DFT results

[PBE] Pb2SeTe (C2/m), P2/m order with 50% unlike pairs: mean atomic volume = 32 Å^3/atom
[PBEsol] Cu2InO4Sc (P2/m, monoclinic): theoretical lowest direct band-gap energy E_dir = 1.247 eV
[revPBE] Bi4S3Te3 (Immm, orthorhombic), at 2 GPa: DOS within ~0.2 eV of E_F = 0.635 states/eV per atom
[PBE] HfSSe (R3m, rhombohedral), uniaxially strained by +2% along [1-100], zero transverse strain: m_e* = 0.29 m_e
[PET-OMat-S (machine-learned potential)] Ge2STe (Pm, monoclinic): mean atomic volume = 27 Å^3/atom
[LDA] S4Sc2Zn, nanosheet, cell parameters taken from ZnIn2S4: theoretical energy gap = 0.0 eV
[PBE0@PBE] MoS4W (Cc, monoclinic): theoretical energy gap = 2.1 eV [measured: MoS4W (alloy, P63/mmc): band gap 1.4 eV (photoluminescence at ambient conditions)]
[optB86b-vdW] GeHfSiZr (Pmm2, orthorhombic) (remark: doubtful: it includes the strain energy of another functional's geometry): ΔE_f = -0.5 eV atom⁻¹